DFT results

YMgAl4 (F-43m)
functional: N12
calculated E_g: 0.0 eV

MgSc2HfO6 (R3)
functional: DFT-LDA
heat of formation: -3.8 eV atom⁻¹

HfZrSi (P4/nmm, No. 129), lattice parameters set to HfTiSi values
functional: hybrid DFT (HSE06)
average DOS within approximately ±0.2 eV of the Fermi level: 0.383 states/eV per atom

Ni4PtAl5 (P4/mmm, No. 123)
functional: DFT (PBEsol)
average DOS within approximately ±0.2 eV of the Fermi level: 0.403 states/eV per atom
VRH shear modulus G: 63.96 GPa
aggregate Young's modulus Y (VRH): 171.4 GPa
single-crystal elastic constant C11: 208.9 GPa
single-crystal elastic constant C12: 158.4 GPa
single-crystal elastic constant C13: 163.4 GPa
observed: Ni4PtAl5 (alloy, Pm-3m): Young's modulus 184 GPa (scanning acoustic microscopy and depth-sensing indentation)

LaNiO3 (Imma, No. 74), +1.5% shear, axes [010] and [001]
functional: PET-MAD-S 1.6 (machine-learned potential)
lowest optical-branch frequency at the BZ center (negative for an imaginary mode): 60.82 cm^-1

Sb2SO6 (C2/c, No. 15), under biaxial strain of -1.5% in the (010) plane
functional: DFT (r2SCAN)
low-frequency dielectric constant: 12

SbS2 (C2/m, No. 12)
functional: HSE06+D3(BJ)
calculated E_g: 1.6 eV

CoAgSn2 (P-3m1)
functional: r2SCAN+rVV10
V/N: 19 Å³ per atom

Ta4ON (I-4m2)
functional: DFT (r2SCAN)
c-axis resistivity–mean free path product: 13.09 10⁻¹⁶ Ω m²

HfTaV2Ge2 (P4mm, No. 99)
functional: LAK
heat of formation: -0.5 eV atom⁻¹

MgZn3S3Te (P3m1, No. 156)
functional: DFT (PBEsol)
bulk modulus: 63 GPa

Au2ZnSiO4 (I-4, No. 82), lattice parameters set to Ag2ZnSiO4 values
functional: HSEsol
remark: doubtful
calculated E_g: 0.4 eV

Y2C electride (R-3m), +1.5% shear strain between [11-20] and [1-100]
functional: DFT-LDA
average DOS within approximately ±0.2 eV of the Fermi level: 0.960 states/eV per atom
Fermi velocity averaged over the Fermi surface: 2.202 10⁵ m/s

Cu3N (Pm-3m, No. 221)
functional: MACE-MPA-0 (machine-learned potential)
heat of formation: 0.3 eV atom⁻¹
observed: formation enthalpy 74.4 kJ/mol, or 0.193 eV/atom (D0_9, 298.15 K)

Cd8Se5Te3 (P3m1, No. 156)
functional: DFT (PBEsol)
heat of formation: -0.5 eV atom⁻¹

Al4NP3 (P-4m2)
functional: DFT (PBEsol)
heat of formation: -0.6 eV atom⁻¹

HfZrCS (R3m)
functional: DFT (r2SCAN)
average DOS within approximately ±0.2 eV of the Fermi level: 0.095 states/eV per atom

MgLaIrGe2 (I-4m2)
functional: DFT (r2SCAN)
heat of formation: -0.7 eV atom⁻¹

NaYAs2O7 (C2, No. 5), uniaxial strain ε = +2% along [100]
functional: DFT (r2SCAN)
lowest optical-branch frequency at the BZ center (negative for an imaginary mode): -34.89 cm^-1
relative permittivity ε_r (electronic contribution, averaged over directions): 2.889
orientationally averaged refractive index in the long-wavelength limit: 1.700

BaPtZn2Si (I4mm, No. 107)
functional: DFT-LDA
remark: without LO-TO splitting
highest optical phonon frequency at Γ: 320 cm^-1

TaRhPt (Imm2, No. 44)
functional: hybrid DFT (HSE06)
remark: doubtful: it relaxed to a cell whose proportions differ from the given one's by over 8%
lowest optical-branch frequency at the BZ center (negative for an imaginary mode): 112.4 cm^-1

NiO2F2 (P-1, No. 2), uniaxial [010] strain of +2.4%, laterally clamped
functional: r2SCAN+rVV10
lowest optical-branch frequency at the BZ center (negative for an imaginary mode): 158.9 cm^-1

Na2Ga2S3Se (R3m)
functional: DFT (r2SCAN)
average DOS within approximately ±0.2 eV of the Fermi level: 0.682 states/eV per atom

CaLiZrIn (F-43m)
functional: DFT (PBEsol)
remark: without LO-TO splitting
highest optical phonon frequency at Γ: 301 cm^-1

GeS2 (P3121), +0.75% biaxial strain in the (0001) plane
functional: hybrid DFT (HSE06)
V/N: 24 Å³ per atom
observed: unstrained GeS2 (I-42d): volume 22.88 Å³/atom (diffraction)

WRu4Al3 (I4/mmm, No. 139), uniaxial strain ε = -0.75% along [100]
functional: DFT (PBEsol)
V/N: 14 Å³ per atom

Mo3SSe4Te (Cm, No. 8), (100) plane strained biaxially by -3.6%, remaining dimensions unchanged
functional: r2SCAN+D3(BJ)
calculated E_g: 0.9 eV

SrAl2PtPb (I4mm)
functional: DFT (r2SCAN)
V/N: 23 Å³ per atom

NaSiH (P21/m, No. 11)
functional: hybrid DFT (HSE06)
heat of formation: -0.1 eV atom⁻¹

Fe2Co (I4/mmm, No. 139), at 16 GPa
functional: hybrid DFT (HSE06)
remark: without LO-TO splitting
highest optical phonon frequency at Γ: 365 cm^-1

Ba2CaMgZn2Se6 (C2/m)
functional: DFT (PBEsol)
S-wave velocity of the polycrystalline material: 1.906 km s⁻¹
Debye temperature from elastic constants: 214.6 K

Sr2CN2F2 (P-3m1)
functional: optPBE-vdW
m_e*: 0.61 m_e